Computed values

Measurements on Ti (P63/mmc) find a volume of 17.66 Å³/atom (diffraction). DFT (PBE) gives α-Ti (P63/mmc) an average volume per atom of 17.4 Å³ per atom.
DFT (PBE) gives the lithium silver tantalum oxide LiAgTa2O6 (R32) (+3% biaxial strain in the (0001) plane) (remark: doubtful) an average electron effective mass of 0.60 m_e.
MACE-MPA-0 (machine-learned potential) gives Al2PSb (P-4m2) (on the lattice of Al2AsSb) a bulk modulus B of 49 GPa.
DFT (PBE) predicts that Hf3ZrS3Se5 (P3m1) (+3.6% biaxial strain in the (0001) plane) has a calculated energy band gap of 0.53 eV.
PET-MAD-S 1.6 (machine-learned potential) predicts that Mg2Cd4S3Se3 (P3m1) has a wavenumber of the lowest-lying optical phonon at the Brillouin zone centre (negative if imaginary) of 25.53 cm-1.
In the lab, unstrained Ta2O5 (phase not stated) shows a band gap of 4.0 eV (approximate). DFT (PBE) predicts that Ta2O5 (Pmmn) (-0.75% biaxial strain in the (100) plane) has a calculated energy band gap of 2.15 eV.
WC predicts that Mg3ZnO4 (Pm-3m) (+1.5% shear strain between [001] and [110]) has an average electron effective mass of 0.28 m_e.
WC gives MnFePd2 (P4/mmm) (on the lattice of MnFeNi2) a total magnetic moment per atom of 1.30 μ_B/atom.
MACE-MPA-0 (machine-learned potential) gives the gallium aluminum oxide Ga3AlO6 (Cm) (-0.5% biaxial strain in the (100) plane) a strain energy of 0.395 meV atom⁻¹ and a mean in-plane stress σ_∥ (positive = tensile) of -1.205 GPa.
As measured, Fe2O3 (R-3c) has an ordered moment of 4.9 μB (α, for Fe, 4.2 K). rSCAN predicts that α-iron sesquioxide (remark: doubtful: the run may have ended in a false, metastable or unconverged electronic or spin state) has a maximum site-projected spin moment of 3.989 μB.
DFT (PBE) predicts that the potassium strontium chloride KSrCl3 (P4/mbm) has a bulk modulus B of 21 GPa.
In the lab, GeO2 (P42/mnm) shows a static permittivity of 14.5 (single crystal, in the basal plane, infrared reflectance). DFT (LDA) predicts that argutite (germanium oxide) has a static ε_r of 12.9.
PET-MAD-S 1.6 (machine-learned potential) predicts that cubic BaMoO3 has an average volume per atom of 13.2 Å³ per atom.
DFT (PBE) predicts that the tungsten titanium oxide WTiO4 (Cmmm) has a DOS within ~0.2 eV of E_F of 0.594 states/eV per atom.
PET-MAD-S 1.6 (machine-learned potential) gives Ta4CN (P-3) a bulk modulus B of 252 GPa.
PET-OMat-S (machine-learned potential) gives calcium dioxide (CaO2) (I4/mmm) an average volume per atom of 12.8 Å³ per atom.
DFT (PBE) gives In2Al2As2SbP (P1) (P1 order with 56% unlike pairs) a density of 4.479 g cm⁻³, a mean nearest-neighbour distance of 2.522 Å, a lattice parameter a of 7.360 Å, a lattice parameter b of 8.507 Å and a unit-cell edge length c of 10.41 Å.
DFT (PBEsol) predicts that θ-aluminium oxide (-1% biaxial strain in the (001) plane) has an average electron effective mass of 0.38 m_e.
DFT (PBE) predicts that CuScO2 (P63/mmc) (on the lattice of CuGaO2) has a bulk modulus B of 217 GPa.
DFT (PBEsol) gives the cadmium zinc oxide Cd2Zn3O5 (Imm2) an average volume per atom of 13.4 Å³ per atom.
DFT (PBE) predicts that the tantalum vanadium carbide Ta2VC3 (P-3m1) (-0.8% uniaxial strain along [0001]) has an average volume per atom of 10.5 Å³ per atom.
Experimentally, unstrained TiSi2 (Fddd) has a volume of 14.14 Å³/atom (diffraction). DFT (LDA) gives C54-titanium disilicide (-1% biaxial strain in the (001) plane) an average volume per atom of 13.3 Å³ per atom.
Experimentally, unstrained NaNO2 (Imm2) has a volume of 13.83 Å³/atom (diffraction). MACE-MPA-0+D3(BJ) (machine-learned potential) predicts that sodium nitrite (NaNO2) (Imm2) (+0.8% uniaxial strain along [001]) has an average volume per atom of 13.4 Å³ per atom.
DFT (PBE) gives the lanthanum scandium titanium oxide La2ScTiO6 (P4/mmm) (at 8 GPa) (remark: doubtful) a maximum site-projected spin moment of 0.149 μB.
PET-MAD-S 1.6 (machine-learned potential) predicts that W3Ta intermetallic (P2/m) has a modulus of rigidity (Hill average) of 104.8 GPa, a VRH-averaged elastic modulus E of 269.8 GPa, a Poisson's ratio (Voigt–Reuss–Hill average) of 0.287, a longitudinal wave speed c_L in a polycrystal of 4.349 km/s, a transverse wave speed c_T in a polycrystalline solid of 2.377 km/s and a Debye temperature from elastic constants of 310.6 K.
DFT (PBEsol) gives the iron cobalt platinum boride Fe2CoPtB2 (Cm) a total magnetic moment per atom of 0.90 μ_B/atom.
DFT (PBE) gives the potassium rubidium sulfide K5RbS6 (Amm2) (-1.5% biaxial strain in the (100) plane) an average volume per atom of 31.7 Å³ per atom.
rSCAN gives the zirconium titanium nitride ZrTiN2 (R-3m) (remark: doubtful: it includes the strain energy of another functional's geometry) a formation energy of -1.95 eV/atom.
DFT (PBE) predicts that the magnesium cadmium oxide MgCd7O8 (R3m) has a formation energy of -1.16 eV/atom.
PET-OMAD-S (machine-learned potential) predicts that In4NPAs2 (Pm) (+2.4% uniaxial strain along [010]) has an average volume per atom of 24.1 Å³ per atom.
GLLB-SC predicts that rock-salt LiCl (Fm-3m) (at 1.5 GPa) (remark: doubtful) has an average electron effective mass of 0.49 m_e.
As measured, SnO2 (P42/mnm) has a volume of 11.92 Å³/atom (diffraction). DFT (PBEsol) gives tetragonal rutile stannic oxide (started as rutile) an average volume per atom of 12.2 Å³ per atom.